First-principles data

compound	space group	system	lab value	theory	remark	result
Ga<sub>2</sub>AlAsSb<sub>2</sub>	Imm2	neutral V<sub>Ga</sub> center (next to 4 Sb), 30-site supercell	-	DFT (PBE)	-	computed electronic gap between occupied and empty levels 0.000 eV
ZrMoS4	Pmmn	-	-	PBE+D3(BJ)	-	a 3.317 Å; unit-cell parameter b 11.75 Å; unit-cell edge length c 5.861 Å
YbC<sub>6</sub>	P6<sub>3</sub>/mmc	neutral V<sub>C</sub> center, in the carbon-rich limit, using a cell of 56 atoms	-	r2SCAN meta-GGA	doubtful	E<sub>form</sub> 2.9 eV
Ta<sub>2</sub>WSi<sub>6</sub>	C222	(001) surface plane, d<sub>slab</sub> = 13.0 Å	-	r2SCAN meta-GGA	-	D(E) averaged from about 0.2 eV below to about 0.2 eV above E<sub>F</sub> 0.546 states/eV per atom
TlBi2	P6/mmm	(11-20) surface, 5.8 Å film	-	r2SCAN meta-GGA	doubtful	D(E) averaged from about 0.2 eV below to about 0.2 eV above E<sub>F</sub> 0.374 states/eV per atom
ordered Hf<sub>0.5</sub>Zr<sub>0.5</sub>C	P4/nmm	-	-	DFT (PBE)	-	D(E) averaged from about 0.2 eV below to about 0.2 eV above E<sub>F</sub> 0.143 states/eV per atom
TiPdSi2	Pmn21	(100) surface, 7.8 Å film	-	DFT (PBE)	doubtful: it includes the strain energy of another functional's geometry	γ<sub>surf</sub> 1.2 J/m2
BN	P-6m2	-	BN (F-43m): volume = 5.91 Å³/atom (diffraction)	rev-vdW-DF2	-	average volume per atom 9 Å^3/atom
Ag<sub>5</sub>Pb<sub>2</sub>O<sub>6</sub>	P-31m	neutral N<sub>i</sub> center, 26-site supercell	-	r2SCAN meta-GGA	-	maximum change in position of a host atom 1.253 Å
In<sub>3</sub>P<sub>2</sub>As	I4/mmm	-	-	r2SCAN meta-GGA	-	D(E) averaged from about 0.2 eV below to about 0.2 eV above E<sub>F</sub> 0.491 states/eV per atom
Hg3O2Cl2	P21/c	(001) surface, 12.8 Å film	-	PBE+D4	doubtful: the cells may differ in a second way, such as a distortion that only some of them made, so their differences needn't come from the stated change	computed lowest direct band-gap energy E<sub>dir</sub> 1.186 eV
SC16 GaAs	-	(110) surface plane, d<sub>slab</sub> = 4.9 Å	GaAs (F-43m): ionisation energy = 5.47 eV ((110) face)	DFT-LDA	doubtful: the cells may differ in a second way, such as a distortion that only some of them made, so their differences needn't come from the stated change	ionization potential 5.2 eV
CoCu	R-3m	(11-20) surface plane, d<sub>slab</sub> = 7.5 Å	-	DFT (PBE)	-	D(E) averaged from about 0.2 eV below to about 0.2 eV above E<sub>F</sub> 1.049 states/eV per atom; spin polarization P close to the Fermi level -64.00 %; highest spin moment of any atom 1.841 μB
Sc<sub>2</sub>GaAlO<sub>6</sub>	R3	neutral V<sub>Sc</sub> center (site 1 of 2), pure-element reservoirs, 40-atom supercell	-	r2SCAN+D3(BJ)	-	E<sub>form</sub> 13.7 eV
ordered CdS<sub>0.5</sub>Se<sub>0.5</sub>	P3m1	Bi<sub>Se</sub> center, 1 in every 9 substituted	-	DFT (PBE)	-	highest spin moment of any atom 0.549 μB
NaPF<sub>6</sub>	Fm-3m	-	-	PBE0@PBE	-	computed bandgap 10.4 eV
Ge<sub>2</sub>N<sub>2</sub>O	Cmc2<sub>1</sub>	(010) surface plane, d<sub>slab</sub> = 8.7 Å	-	DFT (PBEsol)	-	computed bandgap 1.7 eV
BAlN2	Pmn21	(100) surface, 7.1 Å film	-	PET-MAD-S 1.6 (machine-learned potential)	-	γ<sub>surf</sub> 1.0 J/m2
Sr3CaCd4Br16	-	sheet	-	DFT-LDA	doubtful: it includes the strain energy of another functional's geometry	enthalpy of mixing from the two-dimensional end members CaCdBr<sub>4</sub> and SrCdBr<sub>4</sub> of the same structure type 0.658 meV/atom
Ag<sub>2</sub>CuIn	I-4m2	(100) surface plane, d<sub>slab</sub> = 8.1 Å	-	DFT (PBEsol)	-	work function φ 4.4 eV
beta-GaS	-	two-dimensional crystal, 1-layer	-	DFT-LDA	-	E<sub>vac</sub> − E<sub>CBM</sub> 4.1 eV
ordered Zr<sub>0.5</sub>Ti<sub>0.5</sub>O<sub>2</sub>	P2/c	(001) surface plane, d<sub>slab</sub> = 12.7 Å	-	HSE06 hybrid DFT	-	ionization potential 7.1 eV
ZnHgSTe	P3m1	-	-	HSE06+D3(BJ)	-	computed bandgap 0.6 eV
In<sub>4</sub>SiGe<sub>3</sub>O<sub>14</sub>	R-3m	Ga<sub>Ge</sub> center, 1 in every 6 substituted	-	DFT (PBE)	-	computed largest spacing between adjacent energy levels near the Fermi level 1.117 eV; computed electronic gap between occupied and empty levels 0.000 eV